Computed values

InSb
functional: GGA-PBEsol
remark: without LO-TO splitting
highest-frequency Γ mode without LO–TO splitting: 173 cm-1
measured: highest zone-centre phonon 180 cm⁻¹ (zinc blende, Raman spectroscopy)

BaMgSbH (space group P3m1, trigonal)
functional: GLLB-SC
hole effective mass m<sub>h</sub>* harmonically averaged over directions: 0.486 m_e

Zr3Mg (space group Pmmm)
functional: GGA-PBEsol
ρ<sub>calc</sub>: 5.664 g cm⁻³
mean nearest-neighbour distance: 3.091 Å
length of lattice vector a: 3.165 Å
b lattice parameter: 4.190 Å
unit-cell parameter c: 6.587 Å
Mg-site bond length averaged over the 12 nearest neighbours: 3.154 Å

Sr<sub>3</sub>Sn<sub>2</sub>O<sub>7</sub> (space group Cmmm, orthorhombic)
functional: GGA-PBEsol
theoretical bandgap: 2.00 eV

As<sub>2</sub>S<sub>2</sub>Se (space group Pnnm, orthorhombic)
functional: mBEEF
remark: doubtful: it includes the strain energy of another functional's geometry
formation energy per atom: 0.04 eV atom⁻¹

KGeAs (space group R3m)
functional: SG4
wavenumber of the lowest-lying optical phonon at the Brillouin zone centre (negative if imaginary): 91.13 cm-1

MgSnZn2O4 (space group Pmm2)
functional: GGA-PBEsol
formation energy per atom: -1.57 eV atom⁻¹

SrCa<sub>2</sub>F<sub>6</sub> (space group P-31m, trigonal), (0001)-plane biaxial strain: -0.8%
functional: HSE
wavenumber of the lowest-lying optical phonon at the Brillouin zone centre (negative if imaginary): 89.43 cm-1